Computed values

Ba2SrTi3O9 [Pm], +2.4% biaxial strain in the (001) plane; r2SCAN (remark: doubtful); calculated smallest direct gap: 2.715 eV
MgNiV4O8 [Cc]; PBE+U; largest spin moment on one atom: 1.880 μB
ordered Sb2Se2.5S0.5, isolated sheet; PBE0@PBE; electron affinity: 4.20 eV
Mn2SbCl [P3m1]; PBEsol (remark: doubtful: the cell's symmetry or starting geometry may have kept it from a lower structure); energy of formation: 0.25 eV per atom
ordered Sn0.25Ge0.75Te [C2/m]; r2SCAN; energy of formation: -0.06 eV per atom
PbZn4S5 [R3m]; PBEsol; volume: 21.5 Å³ per atom
Ba3TaTi2O9 [P4/mmm]; PBEsol; net moment: 0.00 μB per atom
2H-SiC [P63mc]; PBE; volume: 10.5 Å³ per atom [measured: volume = 10.34 Å³/atom (diffraction)]
TaSiC2 [P3m1], (10-10) biaxial strain, ε∥ = +1%, ε⊥ = 0; SevenNet-l3i5 (machine-learned potential); energy relative to the unstrained cell: 3.204 meV/atom; mean in-plane stress, positive in tension: 4.050 GPa
HfWSi [P3m1]; r2SCAN; bulk modulus: 164 GPa
rock-salt YbSe [Fm-3m], biaxially strained by +3% in the (001) plane; PET-OMat-S+D3(BJ) (machine-learned potential); volume: 22.9 Å³ per atom [measured: unstrained YbSe (Fm-3m): volume = 22.67 Å³/atom (diffraction)]
B2NP [P-6m2]; rev-vdW-DF2; bulk modulus: 91 GPa
w-InN, shear strain of +2.25% between the [11-20] and [0001] directions; r2SCAN+D3(BJ) (remark: without LO-TO splitting); top optical phonon: 581 cm⁻¹ [measured: InN (F-43m): highest zone-centre phonon = 457 cm⁻¹ (film, Raman scattering)]
Na3Hg [Fm-3m], P = 1.5 GPa; PBEsol; lattice constant a: 7.370 Å; density: 4.472 g/cm³; mean distance to the nearest neighbour: 3.191 Å; shortest distance from Na to its first shell of neighbours: 3.191 Å; longest distance from Na to its first shell of neighbours: 3.191 Å; change in volume: -8.280 % [measured: Na3Hg (α, Na3As type, P63/mmc) at ambient pressure: density = 3.56 g/cm³ (307 K, X-ray density from lattice parameters)]
GeBi3SbTe7 [P3m1]; PBE (remark: doubtful: it includes the strain energy of another functional's geometry); energy of formation: -0.18 eV per atom
GeBi4Te7 [P-3m1], biaxially strained by +1.5% in the (0001) plane; LDA; volume: 31.9 Å³ per atom
Ca3Zn6As3BiP2 [P31m], +0.8% uniaxial strain along [11-20]; PBE; volume: 21.9 Å³ per atom
TiTa3Nb2C3 [Cm]; PET-OMat-S (machine-learned potential); energy of formation: -0.60 eV per atom
TiAl2 [Cmmm], +1.5% biaxial strain in the (001) plane; LDA; volume: 15.4 Å³ per atom [measured: unstrained TiAl2 (Cmmm): volume = 16.09 Å³/atom (diffraction)]
SnSi5C6 [P3m1], +3% [0001] uniaxial strain; PBEsol; mean transverse strain: -0.306 %
rock-salt RbBr [Fm-3m]; PBEsol; density: 3.421 g/cm³; mean distance to the nearest neighbour: 3.424 Å; lattice constant a: 6.848 Å; mean distance from the Br site to its 6 nearest neighbours: 3.424 Å [measured: density = 3.35 g/cm³ (cubic, 298 K), a = 6.889 Å (fcc, 298 K)]
GeBiSbS4 [I-4m2]; RPBE; energy of formation: -0.11 eV per atom
Co9S8 [Fm-3m], -3% [001] uniaxial strain; LAK; density of states within about 0.4 eV of the Fermi level: 0.424 states/eV per atom
Heusler MnRu2Ge; PBE; volume: 13.5 Å³ per atom
Hf6Co8Pd7Ga8 [R3m]; PBE; lattice constant a: 8.639 Å; lattice constant c: 21.16 Å
Cs2MnF6 [Fm-3m]; r2SCAN; mean electron mass: 4.03 electron masses
MgCd2Zn3O6 [P3m1]; r2SCAN; calculated band gap: 0.43 eV
Ga4PAs2Sb [Pm]; PBE; density: 4.936 g/cm³; mean distance to the nearest neighbour: 2.469 Å; lattice constant a: 5.795 Å; lattice constant b: 4.104 Å; lattice constant c: 8.225 Å; β of the conventional cell: 90.04 °
β-PbO2 [P42/mnm]; PBEsol (remark: without LO-TO splitting); top optical phonon: 613 cm⁻¹ [measured: highest zone-centre phonon = 653 cm⁻¹ (Raman)]
Li2AuGa [F-43m], at 5 GPa; PBE; calculated band gap: 0.00 eV
InAl2GaO6 [R3], biaxially strained by +1% in the (0001) plane; PET-OMAD-S+D3(BJ) (machine-learned potential); energy relative to the unstrained cell: 2.743 meV/atom; mean in-plane stress, positive in tension: 4.578 GPa
InB2AlP4 [Amm2]; PBEsol; volume: 16.6 Å³ per atom